DFT results

crystal  symmetry  case  theory  remark  result  experiment
CuCaSb(11-20) surface  P63/mmc  6.6 Å film  DFT (PBEsol)  -  calculated E_g (direct) 0.397 eV  -
Hg2CdSeO6  P-1  -  r2SCAN+rVV10  -  V/N 15.2 Å³ per atom  volume = 15.30 Å³/atom (diffraction)
Cu6PdPt  P4/mmm  Zn atom occupying a Pd lattice site (Zn_Pd), 1 in 4  DFT (r2SCAN)  -  energy of substitution -0.06 eV  -
Ni3Pt3Ti2  Pmmm  neutral antisite Ti on the Pt sublattice (Ti_Pt) (next to 6 Ni, 2 Pt and 4 Ti), 32-atom cell, from the pure elements  AM05  doubtful: it includes the strain energy of another functional's geometry  defect formation enthalpy ΔH_f 1.40 eV  -
stannite Cu2ZnGeSe4  I-42m  Al substituting for Cu, 1 in 10  hybrid DFT (HSE06)  doubtful  calculated largest energy gap near the Fermi level 0.471 eV  undoped Cu2ZnGeSe4 (tetragonal): band gap = 1.63 eV
Pd10SeS  P-1  -  DFT (LDA)  doubtful: it includes the strain energy of another functional's geometry  energy relative to the composition-weighted average of Pd5Se and Pd5S in their C2/m forms 0.685 meV/atom  -
InIr4Se8  I-4m2  neutral In self-interstitial (In_i), 26-atom cell  HSEsol  -  density of states within about 0.4 eV of the Fermi energy 0.124 states/eV per atom  -
AlV5(100) surface  Cmmm  6.4 Å film  hybrid DFT (HSE06)  doubtful: it includes the strain energy of another functional's geometry  surface energy 2.76 J m-2  -
Y3Li5  Amm2  -  hybrid DFT (HSE06)  doubtful: the cell and its end members may not have kept one structure  mixing energy relative to Li and Y in the P63/mmc structure 170.7 meV/atom  -
Ba4Sr2N3H3  C2/m  -  hybrid DFT (HSE06)  -  isotropic shear modulus μ (Hill approximation) 20.40 GPa; Young's modulus (Voigt–Reuss–Hill average) 51.26 GPa; energy relative to the composition-weighted average of Ba2NH and Sr2NH in their P-3m1 forms 4.871 meV/atom; Poisson's ratio (Hill) 0.257; v_L (polycrystal) 3.575 km s⁻¹; polycrystalline shear wave velocity 2.045 km s⁻¹  -
Zn2HgS3(110) surface  Cmc21  7.6 Å film  DFT (r2SCAN)  -  surface energy 0.36 J m-2  -
Rh4Mg8Ca  C2/m  neutral antisite Mg on the Rh sublattice (Mg_Rh), 26-atom cell  DFT (r2SCAN)  -  density of states within about 0.4 eV of the Fermi energy 0.416 states/eV per atom  -
HfPt3La2Ge4  C222  As atom occupying a Ge lattice site (As_Ge) (site 1 of 3), 1 in 12  hybrid DFT (HSE06)  -  density of states within about 0.4 eV of the Fermi energy 0.282 states/eV per atom  -
InZnNi4Hf2  -  (10-10)-oriented film, about 7 Å thick, with Pt for the outermost Ni  DFT (PBEsol)  -  density of states within about 0.2 eV of the Fermi energy 0.743 states/eV per atom  -
Rh3Nb(111) surface  Pm-3m  6.7 Å film  HSE12+SOC  doubtful: it includes the strain energy of another functional's geometry  surface energy 2.76 J m-2  -
Ga3Ru2La  P6/mmm  -  DFT (r2SCAN)  -  length of lattice vector a 5.518 Å; lattice constant c 4.064 Å  -
Cu5Pt4(100) surface  I4/mmm  7.9 Å film  DFT (PBEsol)  -  surface energy 2.15 J m-2  -
Sr2Ir4SnSb3  P-4m2  neutral Sb-on-Ir antisite (site 3 of 3), 30-atom cell  DFT (r2SCAN)  -  density of states within about 0.4 eV of the Fermi energy 0.517 states/eV per atom  -
CuCo3AlTa  R3m  -  DFT (PBEsol)  -  V/N 12.2 Å³ per atom  -
Mg3Y2Au4  P-3m1  (0001) surface, 9.5 Å film  r2SCAN+SOC  -  density of states within about 0.2 eV of the Fermi energy 0.479 states/eV per atom  -
Ga2Ni4La3  C2/m  Cd atom occupying a Ga lattice site (Cd_Ga), 1 in 6  rev-vdW-DF2  -  density of states within about 0.4 eV of the Fermi energy 0.805 states/eV per atom  -
AlAgSr2(010) surface  P21/m  7.0 Å film  r2SCAN+SOC  -  work function Φ 2.82 eV  -
ZnKSb(11-20) surface  P63/mmc  6.7 Å film  DFT (PBEsol)  -  E_vac − E_CBM 3.14 eV  -
La2GeS5  Pbam  neutral Ge vacancy, 32-atom cell  r2SCAN+rVV10  doubtful  net magnetic moment of the simulation cell (spin only) 0.103 μB; maximum site-projected spin moment 0.027 μB  -